BaAl3Si in P4/nmm by DFT-r2SCAN => volume per atom 22.5 A^3/atom
Na3PtAg2Sn3 in Pnma by DFT-r2SCAN => volume per atom 23.0 A^3/atom
BiRe2O6 in C2/c by DFT-r2SCAN => volume per atom 12.2 A^3/atom
HgCdBe3Se5 in P21 by r2SCAN+rVV10 => volume per atom 21.0 A^3/atom
Cs4CdAs14 in C2 by r2SCAN+rVV10 => volume per atom 35.9 A^3/atom; vs measured: Cs4CdAs14 (P21/c): volume = 33.59 Å³/atom (200 K, diffraction)
Ba6Cm2Mo3O18 in R-3 by r2SCAN+U => volume per atom 15.2 A^3/atom
AgIn23Sb8S48 in Pm by HSEsol => volume per atom 23.5 A^3/atom
α-PbO2 in Pbcn by DFT-HSE06 => volume per atom 13.5 A^3/atom; vs measured: volume = 13.49 Å³/atom (diffraction)
KMgZrF7 in Cmcm by DFT-r2SCAN => volume per atom 13.7 A^3/atom
calcium monoaluminate in P21/m by DFT-HSE06 => volume per atom 10.1 A^3/atom; vs measured: CaAl2O4 (P21/c): volume = 12.76 Å³/atom (diffraction)
MgSc5Nb6O24 in P-1 by DFT-r2SCAN => volume per atom 11.6 A^3/atom
MgIr in P63/mmc by DFT-r2SCAN => volume per atom 16.6 A^3/atom
Y7Sc4AlN12 in P3m1 by r2SCANh => volume per atom 13.2 A^3/atom
La2Zn2O2Te2Se in I-4m2 by DFT-r2SCAN => volume per atom 23.6 A^3/atom
HfTa3PbB4 in Imm2 by DFT-r2SCAN => volume per atom 13.6 A^3/atom
GeSi11C12 in R3m by HSE06+D3 => volume per atom 10.2 A^3/atom
Ca9Sb2Te6 in R-3 by r2SCAN+rVV10 => volume per atom 34.3 A^3/atom
CaPtTeO6 in P312 by r2SCAN+rVV10 => volume per atom 12.9 A^3/atom
Na4P2Se6 in C2/m by r2SCAN+rVV10 => volume per atom 25.3 A^3/atom
Na2NbSe2 in R3m by r2SCAN+rVV10 => volume per atom 23.4 A^3/atom
KCa2Y2Mg2Co6Si6 in I4/mmm by r2SCAN+rVV10 => volume per atom 18.7 A^3/atom
CsSeS in P-1 by DFT (LDA) => volume per atom 32.1 A^3/atom
Re7MnB16 in Pmma by DFT-r2SCAN => volume per atom 8.9 A^3/atom
NiIn5V6O24 in P-1 by r2SCAN+U => volume per atom 13.1 A^3/atom